Sc2S2Se (Immm), +2% uniaxial strain along [001] by M06 => theoretical smallest direct gap 3.282 eV
Hg2GeTe4 (I-4), +2.25% shear strain between [001] and [100] by r²SCAN => theoretical smallest direct gap 0.435 eV; vs expt.: unstrained Hg2GeTe4 (I-4): band gap = 0.4 eV (polycrystal, Goldsmid-Sharp estimate from the measured Seebeck maximum)
orthorhombic KAuSe (Cmcm) by MS2 => theoretical smallest direct gap 2.379 eV
ZnSiN2 (R3m), at 3 GPa by CAM-B3LYP => theoretical smallest direct gap 5.475 eV
Na3TaSe4 (I-42m), at 3 GPa by GGA-PBEsol => theoretical smallest direct gap 2.472 eV
Be2Cd2ZnHgS6 (Cm), +0.75% shear strain between [100] and [010] by r²SCAN => theoretical smallest direct gap 1.753 eV
TlTaF6 (R-3m) by QSGW => theoretical smallest direct gap 10.35 eV
orthorhombic BaMg2O3 (Immm) by HSE => theoretical smallest direct gap 4.963 eV
monoclinic Ag2Ga2SSe3 (C2), (001)-plane biaxial strain: +1.6%, cell clamped out of plane by HSE => theoretical smallest direct gap 1.495 eV, E(ε) − E(0) 4.795 meV per atom, ⟨σ∥⟩ (tension positive) 1.919 GPa
beta-gallium(II) sulfide by DD-r2SCANH => theoretical smallest direct gap 3.135 eV; vs expt.: smallest direct gap = 3.05 eV
hexagonal GST-147 (P-3m1), uniaxially strained by +2.4% along [1-100], zero transverse strain by HSE => theoretical smallest direct gap 0.501 eV
rhombohedral KLaTe2 (R3m) by GGA-PBEsol => theoretical smallest direct gap 2.051 eV
Ba4Zr3PbO12 (Im-3m), -0.8% uniaxial strain along [111] by HSE => theoretical smallest direct gap 4.084 eV, E(ε) − E(0) 0.658 meV per atom, axial stress under uniaxial loading (tensile positive) -1.772 GPa
CaMgS2O8 (R-3) by evGW0@r2SCAN => theoretical smallest direct gap 9.817 eV
tetragonal GeSi5 (I-4m2), -1% [110] uniaxial strain by GGA-PBEsol => theoretical smallest direct gap 0.458 eV
Ga4AlP5 (Imm2) by HSE => theoretical smallest direct gap 2.380 eV